Relaxed structures from a DFT study of Ce on Ga's site in GaP (F-43m)

They can include metastable forms and reference structures, such as a clean host or a free molecule. Learned potentials proposed many of the starting structures, and made any amorphous part.

A periodic cell (CeGa26P27, charge -2, net moment 3 μB), relaxed in DD-RSH-CAM:
54
Lattice="-8.178 0 8.178 0 8.178 8.178 -8.178 8.178 0" pbc="T T T"
Ga -2.822 2.791 0.067
Ga -5.404 8.152 2.765
P -4.068 4.071 4.095
P -6.793 6.779 4.089
P -9.516 9.52 4.096
Ga -8.093 2.81 5.325
Ga -5.432 5.425 5.476
Ga -8.152 8.145 5.455
Ga -2.664 8.118 5.507
Ga -10.875 10.888 5.465
P -6.77 4.032 6.844
P -9.517 6.774 6.824
P -4.079 6.779 6.836
P -12.241 9.521 6.826
P -6.796 9.521 6.825
P -9.519 12.277 6.823
Ga -8.159 5.392 8.182
Ga -10.885 8.145 8.191
Ga -5.437 8.147 8.19
Ga -8.158 10.905 8.184
Ga -10.863 13.641 8.227
Ga -13.578 10.869 8.254
P -9.514 9.521 9.546
P -9.506 15.043 9.49
P -9.499 4.035 9.572
P -12.251 6.782 9.552
P -6.791 6.769 9.55
P -14.882 9.532 9.638
P -4.076 9.507 9.572
P -12.212 12.249 9.57
P -6.796 12.269 9.55
Ga -8.182 13.692 10.821
Ga -10.866 5.428 10.911
Ga -8.151 8.148 10.907
Ga -16.268 10.868 10.939
Ga -5.437 10.872 10.905
Ga -13.59 13.597 10.93
Ga -10.86 16.296 10.902
Ga -10.876 10.865 10.955
P -9.482 12.331 12.18
P -9.505 6.785 12.268
P -12.229 9.462 12.29
P -6.769 9.507 12.27
P -14.95 12.246 12.305
P -12.227 14.973 12.29
Ga -13.564 10.865 13.643
Ga -10.879 13.56 13.64
Ga -16.293 13.638 13.655
Ga -13.611 16.296 13.659
P -10.181 10.316 14.322
P -12.327 12.321 15.041
P -15.012 15.027 15.012
Ce -8.583 8.833 15.907
Ga -13.688 13.679 16.345

A periodic cell (CeGa26P27, charge +1), relaxed in HSE06 with forces of up to 0.21 eV/Å left:
54
Lattice="-8.178 0 8.178 0 8.178 8.178 -8.178 8.178 0" pbc="T T T"
Ce -7.675 7.587 0.499
Ga -2.832 0.071 2.774
P -4.13 4.137 4.048
P -6.866 6.873 4.035
P -9.573 9.581 4.069
Ga -5.403 0.071 5.346
Ga -2.767 2.772 5.41
Ga -5.487 5.498 5.406
Ga -8.219 8.222 5.437
Ga -8.173 2.643 5.546
Ga -10.899 5.454 5.456
P -6.834 4.134 6.787
P -9.556 6.839 6.801
P -4.124 6.843 6.79
P -12.286 9.581 6.782
P -6.836 9.562 6.798
P -9.574 12.293 6.782
Ga -5.421 2.823 8.122
Ga -2.836 5.408 8.12
Ga -10.92 8.222 8.138
Ga -8.218 10.922 8.138
Ga -10.811 2.641 8.184
Ga -8.191 5.482 8.166
Ga -5.48 8.195 8.165
P -9.569 4.133 9.523
P -6.826 6.83 9.53
P -12.32 6.873 9.491
P -9.558 9.562 9.521
P -4.13 9.575 9.517
P -6.871 12.332 9.485
P -12.277 12.261 9.551
P -14.875 9.794 9.658
P -9.843 14.824 9.717
Ga -8.233 2.822 10.934
Ga -10.95 5.498 10.87
Ga -5.47 5.469 10.886
Ga -8.191 8.195 10.876
Ga -10.903 10.91 10.905
Ga -5.491 10.963 10.866
Ga -13.559 8.279 10.975
Ga -8.259 13.555 10.995
P -9.566 6.843 12.233
P -6.839 9.574 12.227
P -12.191 9.556 12.344
P -14.982 12.261 12.256
P -12.268 14.983 12.265
P -9.548 12.188 12.351
Ga -8.235 5.408 13.519
Ga -13.63 10.909 13.63
Ga -10.81 8.195 13.725
P -14.811 14.819 14.689
P -12.181 12.186 14.986
P -9.344 9.375 15.193
Ga -13.536 13.553 16.276

A periodic cell (CeGa26P27, charge +1), relaxed in HSE06:
54
Lattice="-8.178 0 8.178 0 8.178 8.178 -8.178 8.178 0" pbc="T T T"
Ga -5.468 2.828 2.712
Ga -2.817 0.188 2.82
Ga -8.211 5.387 2.89
P -4.098 4.164 4.081
P -6.837 6.861 4.09
P -9.531 9.628 4.126
Ga -5.356 0.186 5.362
Ga -8.19 2.662 5.54
Ga -2.717 2.843 5.458
Ga -10.89 5.465 5.464
Ga -5.481 5.486 5.456
Ga -8.199 8.217 5.464
P -6.829 4.106 6.813
P -9.541 6.839 6.816
P -4.124 6.862 6.81
P -12.226 9.629 6.822
P -6.825 9.585 6.812
P -9.511 12.385 6.843
Ga -13.465 5.386 8.142
Ga -10.821 2.666 8.168
Ga -5.494 2.732 8.179
Ga -2.873 5.43 8.174
Ga -8.182 5.471 8.174
Ga -10.892 8.218 8.158
Ga -5.479 8.216 8.184
Ga -8.188 10.943 8.169
Ce -8.049 15.53 8.308
P -9.544 4.108 9.528
P -6.821 6.839 9.535
P -12.266 6.861 9.519
P -15.04 9.55 9.493
P -9.544 9.585 9.533
P -4.131 9.616 9.526
P -6.855 12.377 9.5
P -12.328 12.229 9.556
P -9.975 14.735 9.954
Ga -8.175 2.733 10.859
Ga -10.899 5.488 10.879
Ga -5.46 5.486 10.894
Ga -13.65 8.243 10.883
Ga -8.171 8.217 10.879
Ga -10.92 10.91 10.911
P -9.544 6.864 12.237
P -6.829 9.614 12.229
P -14.976 12.23 12.203
P -12.264 9.531 12.269
P -12.257 15.018 12.275
P -9.556 12.183 12.357
Ga -8.177 5.429 13.48
Ga -13.624 10.91 13.612
Ga -10.88 8.223 13.658
P -14.579 14.736 14.562
P -12.177 12.184 14.974
P -9.443 9.416 15.1

A periodic cell (CeGa26P27, charge +1), relaxed in DD-RSH-CAM with forces of up to 0.10 eV/Å left:
54
Lattice="-8.178 0 8.178 0 8.178 8.178 -8.178 8.178 0" pbc="T T T"
Ga -5.48 2.835 2.701
Ga -2.823 0.189 2.815
Ga -8.222 5.375 2.893
P -4.103 4.161 4.077
P -6.839 6.866 4.072
P -9.534 9.627 4.126
Ga -5.359 0.188 5.356
Ga -5.484 5.492 5.445
Ga -8.186 2.651 5.549
Ga -2.716 2.845 5.457
Ga -10.89 5.464 5.467
Ga -8.198 8.214 5.459
P -6.829 4.113 6.806
P -9.542 6.841 6.816
P -4.119 6.861 6.8
P -12.226 9.631 6.819
P -6.83 9.582 6.813
P -9.514 12.391 6.84
Ga -13.464 5.379 8.134
Ga -10.809 2.652 8.17
Ga -5.491 2.741 8.169
Ga -2.876 5.427 8.17
Ga -8.182 5.472 8.173
Ga -10.898 8.215 8.16
Ga -5.477 8.21 8.177
Ga -8.191 10.947 8.164
Ce -8.013 15.54 8.347
P -9.551 4.114 9.525
P -6.823 6.841 9.532
P -12.278 6.863 9.519
P -15.021 9.578 9.508
P -9.541 9.581 9.526
P -4.142 9.617 9.522
P -6.862 12.388 9.492
P -12.327 12.227 9.56
P -9.989 14.72 9.964
Ga -8.186 2.741 10.86
Ga -10.908 5.492 10.877
Ga -5.465 5.485 10.89
Ga -8.178 8.21 10.88
Ga -13.636 8.258 10.893
Ga -10.915 10.905 10.908
P -9.554 6.864 12.241
P -6.834 9.614 12.219
P -14.974 12.227 12.204
P -12.251 9.539 12.284
P -12.26 15.014 12.273
P -9.56 12.171 12.369
Ga -8.182 5.429 13.479
Ga -13.626 10.907 13.618
Ga -10.864 8.232 13.673
P -14.572 14.726 14.549
P -12.166 12.172 14.976
P -9.414 9.402 15.123
